Simulation summary

PBE+D3(BJ) gives tetragonal BiOCl in P4/nmm a static dielectric constant ε0 of 40.0.
PBE predicts that SnSi4C5 in I-4m2 (+1.5% biaxial strain parallel to (001), zero out-of-plane strain) (remark: doubtful) has a static dielectric constant ε0 of 11.5.
When TaLiO3 (R3c) is measured, the static permittivity is 45 (single crystal). PBE predicts that ilmenite-type TaLiO3 has a static dielectric constant ε0 of 22.7.
PBEsol gives sulvanite (VCu3S4) a static dielectric constant ε0 of 7.8.
PBE+D3(BJ) predicts that MoWS4 in P-6m2 ((0001)-plane biaxial strain: +1%) has a static dielectric constant ε0 of 12.4.
In experiments on TiSrO3 (cubic, Pm-3m), the static permittivity is 300. PBEsol gives TiSrO3 in R3m (remark: doubtful) a static dielectric constant ε0 of 372.4.
As measured, AgGaS2 (I-42d) has a static permittivity of 8.41 (average over crystal directions). PBE predicts that chalcopyrite AgGaS2 in I-42d (remark: doubtful) has a static dielectric constant ε0 of 10.5.
r²SCAN predicts that InPS4 in I-4 has a static dielectric constant ε0 of 8.5.